Computed values

Ag<sub>2</sub>CaGeS<sub>4</sub> (No. 23) by r²SCAN => average volume per atom 22 A^3/atom
AgNaCl<sub>4</sub> (No. 140) by HSEsol => average volume per atom 24 A^3/atom
Al<sub>4</sub>Co<sub>2</sub>Sc<sub>3</sub> (No. 174) by r²SCAN => average volume per atom 16 A^3/atom
Ba3Tm2O6 (C2/m) by HSE => average volume per atom 18 A^3/atom
BaV2O6 (C222) by r²SCAN => average volume per atom 16 A^3/atom
Sn<sub>2</sub>In<sub>3</sub>Fe<sub>2</sub>Hf<sub>4</sub> (No. 10) by r²SCAN => average volume per atom 20 A^3/atom
SnPd<sub>2</sub>Y (No. 225) by r²SCAN => average volume per atom 19 A^3/atom; vs observed: volume = 18.81 Å³/atom (diffraction)
Ca3NF3 (Pm-3m) by r²SCAN+rVV10 => average volume per atom 15 A^3/atom